Within r2SCAN, InGaAs2 (P3m1) (-0.8% biaxial strain in the (0001) plane) is found to have an out-of-plane strain ε⊥ for the (0001) orientation of 0.352 %.

Within PBE, CaCu2O2 (I41/amd, No. 141) (-0.8% uniaxial strain along [110]) is found to have a volume of 13.5 Å^3/atom.

Within PBEsol, Cr3MoN2 (Imm2) is found to have a D(E) averaged from about 0.2 eV below to about 0.2 eV above EF of 0.720 states/eV per atom.

Within LAK, lonsdaleite Si (-0.5% biaxial strain in the (10-10) plane) is found to have a strain-induced change in total energy of 0.777 meV/atom and a mean in-plane stress σ∥ (positive = tensile) of -1.202 GPa.

Within PBEsol, CrVCN (Cm, No. 8) (remark: not the ground state) is found to have a mean V-site bond distance (CN = 6) of 2.045 angstrom.

Within PET-MAD-S 1.6 (machine-learned potential), Hg6S5Se (P3m1, No. 156) is found to have a B0 of 52 GPa.

Within PBE, SnSi2O6 (C222, No. 21) (at 5 GPa) is found to have a maximum distance from Sn to its first-shell neighbors of 1.933 angstrom and a volume change of -6.113 %.

Within PBEsol, BaPbPI (Pmm2) (remark: doubtful: the gap is so narrow that the bands may be crossed or inverted) is found to have a calculated band-gap energy of 0.02 eV.

Within PBE, LiCd (Pm-3m, No. 221) (remark: doubtful) is found to have an average Fermi velocity of 10.98 10⁵ m/s.

Within PBE, LaOCl (P4/nmm) (on the lattice of YOCl) is found to have a lowest ω_opt(Γ) (< 0 if imaginary) of 126.9 cm⁻¹, a mean electronic dielectric constant ε∞ of 4.623, a static refractive index n(0) averaged over directions of 2.150 and a birefringence n∥ − n⊥ relative to the optic axis of -0.024.

AgInTe2 (R3m, No. 160) was studied in PBE+D3, where its D(E) averaged from about 0.2 eV below to about 0.2 eV above EF equals 0.178 states/eV per atom and its average Fermi velocity equals 3.509 10⁵ m/s.

Within PBE, S (P3121) is found to have a volume of 32.3 Å^3/atom. When S (Fddd) is measured, the volume is 25.76 Å³/atom (298 K, diffraction).

Within MS2, In2AsBr (P-6m2, No. 187) is found to have a calculated minimum direct band gap of 0.328 eV.

xenotime YPO4 (+6.75% shear strain between [100] and [001]) was studied in r2SCAN, where its strain-induced change in total energy equals 13.09 meV/atom and its shearing stress equals 5.161 GPa.

HfGeSi2O8 (Pm, No. 6) was studied in SevenNet-0 (machine-learned potential), where its volume equals 9.5 Å^3/atom.

Within PBE, CdSnO2 (P21/m) (at 2 GPa) is found to have an electron effective mass m* of 0.43 m0.

InGaTe2 (R-3m, No. 166) was studied in PBEsol, where its formation energy from the elements equals -0.25 eV/atom.

ZrCl4 (P2/c, No. 13) was studied in LDA, where its volume equals 24.6 Å^3/atom. In experiments on ZrCl4 (P2/c), the volume is 27.82 Å³/atom (diffraction).

Within MACE-MPA-0+D3(BJ) (machine-learned potential), InGaAl2N4 (P-42m, No. 111) (at 2.5 GPa) is found to have a lowest ω_opt(Γ) (< 0 if imaginary) of 149.9 cm⁻¹.

InGa3Se4 (P3m1, No. 156) was studied in LDA, where its electron effective mass m* equals 0.07 m0.

A two-dimensional crystal of ZrSnSe4 was studied in HSE06, where its calculated band-gap energy equals 0.36 eV.

Within r2SCAN, Cd5ZnS5Se (P31m) is found to have a formation energy from the elements of -0.83 eV/atom.

Within PBEsol, wurtzite InP (P63mc, No. 186) (+3.6% uniaxial strain along [0001]) is found to have a volume of 25.9 Å^3/atom. In the lab, unstrained InP (F-43m) shows a volume of 25.27 Å³/atom (diffraction).

Within PBE, V8RuSn4Si2 (I-42m, No. 121) is found to have a maximum spin magnetic moment on a single atom of 0.000 μB.

MgHg2ZnO4 (Pmmm) was studied in r2SCAN, where its D(E) averaged from about 0.2 eV below to about 0.2 eV above EF equals 0.122 states/eV per atom.

Within r2SCAN, YTaO4 (Cmmm, No. 65) is found to have a calculated band-gap energy of 3.18 eV. When YTaO4 (phase not stated) is measured, the optical gap is 5.0 eV (luminescence excitation spectrum).

Within SCAN, NaHZr2O5 (Cm, No. 8) (remark: doubtful: it includes the strain energy of another functional's geometry) is found to have a formation energy from the elements of -2.92 eV/atom.

HfSiO4 (I-4m2, No. 119) (-0.75% biaxial strain in the (001) plane) was studied in GLLB-SC, where its calculated band-gap energy equals 6.95 eV. Experimentally, unstrained HfSiO4 (amorphous) has a band gap of 6.0 eV.

A sheet of MoS2 (+3% uniaxial strain along a shortest lattice vector, other dimensions held) was studied in revPBE (remark: doubtful: the k-points may have missed a band edge, or a crossing of bands), where its conduction band minimum below the vacuum level equals 4.48 eV.

Within r2SCAN+D3(BJ), TiSnS4 (Cm, No. 8) (-1% biaxial strain in the (100) plane) is found to have a strain-induced change in total energy of 2.415 meV/atom and a mean in-plane stress σ∥ (positive = tensile) of -1.699 GPa.

Li2VNbO6 (R-3) was studied in PBE (remark: doubtful), where its electron effective mass m* equals 0.58 m0.

MgSnO3 (R32) was studied in RPBE (remark: doubtful: it includes the strain energy of another functional's geometry), where its formation energy from the elements equals -1.83 eV/atom.